crystal & space group & system & method & remark & result & measured \\
\hline
ordered Mg0.25Zn0.75Se0.75Te0.25 & #160 & Cu_Zn defect (site 3 of 3), 1 of 12 replaced & HSE06 & - & theoretical occupied-unoccupied gap 0.000 eV & - \\
SrLaCuTe3 & #2 & neutral Cu_La defect, simulation box of 36 atoms & PBEsol & doubtful: the moment doesn't fit the electron count, so bands are partly filled on this k-mesh & theoretical largest eigenvalue gap in the neighborhood of the Fermi level 0.460 eV; theoretical occupied-unoccupied gap 0.000 eV & - \\
Ag3Al & #12 & Ga_Al defect, 1 of 8 replaced & r²SCAN & - & lattice parameter along the a axis 5.747 Å; lattice parameter b 5.749 Å; cell length c 8.566 Å; mean dopant–neighbour distance over the 12 closest atoms 2.879 Å; change in average atomic volume 0.207 % & - \\
La2Ir6Zn & #164 & - & r²SCAN & - & near-Fermi-level density of states (DOS, window half-width ≈ 0.4 eV) 0.785 states/eV per atom & - \\
Mg2ZnS2Se(110) surface & #36 & 18.0 Å slab & LDA & - & theoretical bandgap 2.80 eV & - \\
Ba2IrO3(010) surface & #71 & 6.0 Å slab & r²SCAN & - & surface energy 1.29 J m⁻² & - \\
BaLa3(110) surface & #123 & 13.1 Å slab & HISS & - & workfunction 2.50 eV & - \\
Mg2Zn3Se4Te & R3m & (11-20) surface, 4.1 Å film & r2SCAN+SOC & doubtful: it includes the strain energy of another functional's geometry & surface energy 0.30 J m⁻² & - \\
Ba2Pd3AgIn4 & #21 & - & r²SCAN & - & lattice parameter along the a axis 6.933 Å; lattice parameter b 6.938 Å; cell length c 10.50 Å & - \\
Ba2ScPd4Sb3 & #21 & Rb_Ba defect, 1 of 6 replaced & OFR2 & - & near-Fermi-level density of states (DOS, window half-width ≈ 0.4 eV) 0.562 states/eV per atom & - \\
ilmenite-type ZnSnO3 & #148 & Co_Zn defect, Co doping level: 7.14% & HSE06 & - & theoretical largest eigenvalue gap in the neighborhood of the Fermi level 2.562 eV; theoretical occupied-unoccupied gap 2.562 eV; net magnetic moment of the simulation cell (spin only) 3 μ_B; largest atomic spin magnetic moment 2.696 μ_B & undoped ZnSnO3 (R-3): band gap = 3.7 eV (powder, optical absorption) \\
SrLaRh2N2 & #115 & - & r²SCAN & - & near-Fermi-level density of states (DOS, window half-width ≈ 0.4 eV) 0.368 states/eV per atom & - \\
SrIr2P2 & P32 & Fe substituting for Ir (site 1 of 2), 1 in 18 & r²SCAN & - & lattice parameter along the a axis 6.733 Å; cell length c 7.072 Å; mean dopant–neighbour distance over the 4 closest atoms 2.310 Å; change in average atomic volume -0.459 % & - \\
CoAgAl2 & #164 & - & r2SCAN-L & - & near-Fermi-level density of states (DOS, window half-width ≈ 0.2 eV) 0.424 states/eV per atom; spin polarisation of the electronic states near the Fermi level -8.97 %; largest atomic spin magnetic moment 0.935 μ_B & - \\
Ta3NbV(010) surface & #12 & 9.1 Å slab & SevenNet-0 (machine-learned potential) & - & surface energy 2.43 J m⁻² & - \\
CsCl-type LaAg(110) surface & - & 13.3 Å slab & r2SCAN+SOC & - & near-Fermi-level density of states (DOS, window half-width ≈ 0.2 eV) 0.983 states/eV per atom & - \\
LiSrAs & Pnma & (010) surface, 11.2 Å film & r²SCAN & - & surface energy 0.74 J m⁻² & - \\
Pb4CdS5(001) surface & #87 & 5.9 Å slab & r²SCAN & - & valence band maximum below the vacuum level 4.84 eV & - \\
LaZnSi(110) surface & #109 & 4.5 Å slab & r2SCAN+SOC & - & theoretical bandgap 0.00 eV & - \\
ZrTa2N & #129 & - & r2SCAN+D3(BJ)-ATM & - & near-Fermi-level density of states (DOS, window half-width ≈ 0.4 eV) 0.595 states/eV per atom & - \\
TaCo2Al5 & #139 & - & PET-OMat-S (machine-learned potential) & without LO-TO splitting & highest-frequency Γ mode without LO–TO splitting 383 cm^-1 & - \\
CsIF(110) surface & #139 & 12.3 Å slab & r2SCAN+SOC & doubtful: it includes the strain energy of another functional's geometry & surface energy 0.08 J m⁻² & - \\
CaIr2O6 & P-31m & (10-11) surface, 9.9 Å film & PBEsol & - & surface energy 0.91 J m⁻² & - \\
Ga7AlN8 & P3m1 & Mg substituting for Ga (site 2 of 7), 14.3% Mg & LDA & doubtful: the moment doesn't fit the electron count, so bands are partly filled on this k-mesh & net magnetic moment of the simulation cell (spin only) 0.765 μ_B; largest atomic spin magnetic moment 0.270 μ_B & - \\